DFT results

pyrite-type OsS₂ [Pa3̄, no. 205]; PBE0; computed direct gap E_g^dir 2.21 eV
ThO2 [Fm-3m], on the r2SCAN structure; r2SCANh; computed direct gap E_g^dir 5.90 eV; vs measured: band gap = 5.75 eV
defect chalcopyrite CdGa2S4 [I-4]; PBE0; computed direct gap E_g^dir 3.95 eV; vs measured: smallest direct gap = 3.44 eV (direct, optical absorption)
tetragonal KN₃ [I4/mcm, no. 140]; PBE0; computed direct gap E_g^dir 6.28 eV
Bi₁₂SiO₂₀ [I23, no. 197], at the r2SCAN geometry; GLLB-SC; computed direct gap E_g^dir 4.88 eV
chalcopyrite-type ZnGeP₂, at the r2SCAN geometry; QSGW with the vertex; computed direct gap E_g^dir 2.17 eV; vs measured: smallest direct gap = 2.37 eV (chalcopyrite, 300 K, A transition, pseudodirect material)
orthorhombic BeSiN₂ [Pna2₁, no. 33]; revTPSS; computed direct gap E_g^dir 5.18 eV
SmAlO₃ perovskite; HSEsol (remark: 4f levels left out); computed direct gap E_g^dir 6.26 eV
SrBi₂Nb₂O₉ [Cmc2₁, no. 36]; HSEsol; computed direct gap E_g^dir 3.56 eV; vs measured: band gap = 3.43 eV (powder, UV-visible absorption edge)
B1 YN; PBEsol; computed direct gap E_g^dir 0.45 eV; vs measured: smallest direct gap = 1.45 eV (powder, optical absorption edge)
cotunnite-type SnCl2 [Pnma], on the r2SCAN+rVV10 structure; G₀W₀@r2SCAN, plus r2SCAN's shift by spin-orbit coupling; computed direct gap E_g^dir 4.96 eV; vs measured: band gap = 3.9 eV (300 K, diffuse reflectance)
Ca₂Fe₂O₅ [Pnma, no. 62]; r2SCAN+D3; computed direct gap E_g^dir 1.32 eV
M'-type YTaO₄; HSE06; computed direct gap E_g^dir 6.16 eV; vs measured: YTaO4 (C2/c): optical gap = 5.0 eV (single crystal, absorption edge from Tauc plots of polarized transmittance)
2H-WSe₂; PBEsol; computed direct gap E_g^dir 1.59 eV; vs measured: smallest direct gap = 1.62 eV (300 K, piezoreflectance)
CsBiGeS₄ [P2₁/c, no. 14]; MS2; computed direct gap E_g^dir 2.32 eV
PbFeO(BO₃) [Pnma, no. 62]; revPBE; computed direct gap E_g^dir 0.68 eV
CsDyCdSe₃ [Cmcm, no. 63], geometry from r2SCAN plus rVV10 nonlocal correlation; HLE17 (remark: 4f levels left out); computed direct gap E_g^dir 2.90 eV; vs measured: band gap = 2.57 eV (single crystal, (010) face)
scheelite ZrGeO₄; RPBE; computed direct gap E_g^dir 3.86 eV
BaCuSF [P4/nmm, no. 129], at the r2SCAN geometry; an optimally tuned hybrid with spin-orbit coupling; computed direct gap E_g^dir 3.24 eV; vs measured: band gap = 3.2 eV (298 K, bulk sample, undoped)
VMoO5 [P4/n], on the r2SCAN+U+rVV10 structure; G₀W₀@r2SCAN; computed direct gap E_g^dir 2.32 eV; vs measured: optical gap = 0.9 eV (direct allowed extrapolation, lower of two edges, photoacoustic spectroscopy)
cubic perovskite BaSnO₃, at the r2SCAN geometry; DD-r2SCANH with spin-orbit coupling; computed direct gap E_g^dir 3.94 eV; vs measured: smallest direct gap = 3.5 eV (single crystal, onset of direct absorption, approximate, ellipsometry)
γ-CsPbI₃ [Pnma, no. 62], geometry from r2SCAN plus rVV10 nonlocal correlation; HSE06 with spin-orbit coupling; computed direct gap E_g^dir 1.18 eV
1T-ZrSe2 [P-3m1], on the r2SCAN+rVV10 structure; mBJ; computed direct gap E_g^dir 1.38 eV; vs measured: smallest direct gap = 1.61 eV
BaCuTeF [P4/nmm], on the r2SCAN structure; r2SCANh; computed direct gap E_g^dir 1.87 eV; vs measured: band gap = 2.3 eV (298 K, bulk sample)
karrooite (MgTi₂O₅) [Cmcm, no. 63], at the r2SCAN geometry; r2SCANh; computed direct gap E_g^dir 4.20 eV; vs measured: band gap = 3.4 eV (pseudobrookite)
BiTaO4 [Pnna]; HSE06; computed direct gap E_g^dir 4.54 eV; vs measured: BiTaO4 (P-1): band gap = 2.77 eV (powder, UV-visible diffuse reflectance)
CsOH [Cmc2₁, no. 36]; MS2; computed direct gap E_g^dir 4.35 eV
CdSb-type ZnAs, at the r2SCAN geometry; G₀W₀@r2SCAN, plus r2SCAN's shift by spin-orbit coupling; computed direct gap E_g^dir 1.32 eV
BiSeI [Pnma, no. 62]; PBE0; computed direct gap E_g^dir 2.93 eV; vs measured: BiSeI (Pnma): smallest direct gap = 1.39 eV (film, room-temperature photoluminescence peak)
paraelectric SbSI, geometry from r2SCAN plus rVV10 nonlocal correlation; r2SCAN0; computed direct gap E_g^dir 3.20 eV; vs measured: smallest direct gap = 1.88 eV (paraelectric, along c, 298 K, E parallel to c, absorption edge)
Tl3VS4 [I-43m], on the r2SCAN+rVV10 structure; DD-RSH-CAM with spin-orbit coupling; computed direct gap E_g^dir 2.97 eV; vs measured: band gap = 1.76 eV (cubic, photoconductivity)
Hg2SO4 [P2/c]; HSEsol; computed direct gap E_g^dir 4.13 eV